DFT results

1. CuAu-type InCuSe2: PET-MAD-S 1.6 (machine-learned potential) C44 30.36 GPa, ν_VRH 0.339, longitudinal sound speed in the polycrystalline material 3.917 km/s, aggregate shear-wave velocity VS 1.935 km/s, θD from the mean sound velocity 222.4 K [expt.: InCuSe2 (I-42d): Poisson's ratio 0.35 (polycrystal, 295 K, from pulse-echo speeds of sound), transverse speed of sound 1.982 km/s (polycrystal, 295 K, ultrasonic pulse-echo); InCuSe2 (chalcopyrite, I-42d): Debye temperature 218 K; InCuSe2 (diamond-like, I-42d): longitudinal speed of sound 3.77 km/s (literature experiment)]
2. ZnCsAs (space group P63/mmc): PET-OMAD-S (machine-learned potential) C44 15.91 GPa, ν_VRH 0.213, longitudinal sound speed in the polycrystalline material 3.519 km/s, aggregate shear-wave velocity VS 2.124 km/s, θD from the mean sound velocity 225.5 K